{"formula": "hexagonal RuNb", "sg": "P6̄m2, hexagonal", "xc": "DFT-PBE", "density of states N(E) averaged over approximately EF ± 0.2 eV [states/eV per atom]": 1.138, "average band velocity magnitude at EF [10⁵ m/s]": 4.134}
{"formula": "NaGa4", "sg": "I4/mmm", "case": "+1% uniaxial strain along [001], other dimensions held", "xc": "AM05", "density of states N(E) averaged over approximately EF ± 0.2 eV [states/eV per atom]": 0.203, "energy relative to the unstrained structure [meV/atom]": 0.930, "tension-positive uniaxial stress [GPa]": 1.196}
{"formula": "cubic InFe₃", "sg": "Pm3̄m, cubic", "case": "cell parameters taken from Pt₃In", "xc": "rSCAN", "density of states N(E) averaged over approximately EF ± 0.2 eV [states/eV per atom]": 0.839, "average band velocity magnitude at EF [10⁵ m/s]": 3.198, "spin polarisation near the Fermi level [%]": -61.43, "maximum site-projected spin moment [μ_B]": 2.956}
{"formula": "CrB-type RhTh", "xc": "LDA (VWN)", "density of states N(E) averaged over approximately EF ± 0.2 eV [states/eV per atom]": 0.610, "average band velocity magnitude at EF [10⁵ m/s]": 5.686}
{"formula": "orthorhombic Zr₃HfC₂Ge₂", "sg": "Cmm2, orthorhombic", "xc": "TPSS", "density of states N(E) averaged over approximately EF ± 0.2 eV [states/eV per atom]": 0.781}
{"formula": "tetragonal ZnPbSTe", "sg": "P4/mmm, tetragonal", "case": "P = 1 GPa", "xc": "DFT-PBEsol", "density of states N(E) averaged over approximately EF ± 0.2 eV [states/eV per atom]": 0.329, "average band velocity magnitude at EF [10⁵ m/s]": 5.821}
{"formula": "orthorhombic AgMo", "sg": "Cmmm, orthorhombic", "case": "biaxially strained by -2% in the (100) plane", "xc": "DFT-PBE", "density of states N(E) averaged over approximately EF ± 0.2 eV [states/eV per atom]": 0.729, "average band velocity magnitude at EF [10⁵ m/s]": 5.507, "energy relative to the unstrained structure [meV/atom]": 1.385}
{"formula": "trigonal PbSi₄C₃Ge₂", "sg": "P3m1, trigonal", "xc": "DFT (LDA)", "density of states N(E) averaged over approximately EF ± 0.2 eV [states/eV per atom]": 0.175}
{"formula": "Nb", "sg": "Im-3m", "experiment": "plasma energy 7.91 eV (from infrared Drude fit, optical), product of resistivity and mean free path 3.7 10⁻¹⁶ Ω m² (the empirical constant of Goodman and Kuhn)", "xc": "BLYP", "density of states N(E) averaged over approximately EF ± 0.2 eV [states/eV per atom]": 1.506, "average band velocity magnitude at EF [10⁵ m/s]": 5.632, "Drude ħω_p (rms average over x, y and z) [eV]": 9.545, "ρ0λ averaged over transport directions [10⁻¹⁶ Ω m²]": 3.778}
{"formula": "monoclinic Sn₂Ni₃Sb₂", "sg": "C2/m, monoclinic", "case": "+3% axial strain along [001] at fixed cross-section", "xc": "DFT (r2SCAN)", "density of states N(E) averaged over approximately EF ± 0.2 eV [states/eV per atom]": 0.415, "energy relative to the unstrained structure [meV/atom]": 7.870, "tension-positive uniaxial stress [GPa]": 4.365}
{"formula": "cubic ZrNbPb₂O₆", "sg": "Fm3̄m, cubic", "case": "+1.5% axial strain along [110] at fixed cross-section", "xc": "DFT-PBE", "density of states N(E) averaged over approximately EF ± 0.2 eV [states/eV per atom]": 0.391, "energy relative to the unstrained structure [meV/atom]": 1.840, "tension-positive uniaxial stress [GPa]": 2.656}
{"formula": "trigonal ReMoS₃Te", "sg": "P3m1, trigonal", "case": "P = 2 GPa", "xc": "SCAN", "density of states N(E) averaged over approximately EF ± 0.2 eV [states/eV per atom]": 0.352, "spin polarisation near the Fermi level [%]": 47.46, "maximum site-projected spin moment [μ_B]": 0.631}
{"formula": "Heusler InAg₂Li", "sg": "Fm3̄m, cubic", "xc": "PBE+D3(BJ)", "density of states N(E) averaged over approximately EF ± 0.2 eV [states/eV per atom]": 0.267, "average band velocity magnitude at EF [10⁵ m/s]": 12.80}
{"formula": "tetragonal MnNa₄N₂S", "sg": "P4/mmm, tetragonal", "xc": "SCAN", "density of states N(E) averaged over approximately EF ± 0.2 eV [states/eV per atom]": 0.244}
{"formula": "tetragonal Al₄Cu₃Pt", "sg": "P4/mmm, tetragonal", "case": "biaxially strained by +3% in the (001) plane", "xc": "LAK", "density of states N(E) averaged over approximately EF ± 0.2 eV [states/eV per atom]": 0.262}
{"formula": "hcp La", "xc": "PW91", "density of states N(E) averaged over approximately EF ± 0.2 eV [states/eV per atom]": 1.793}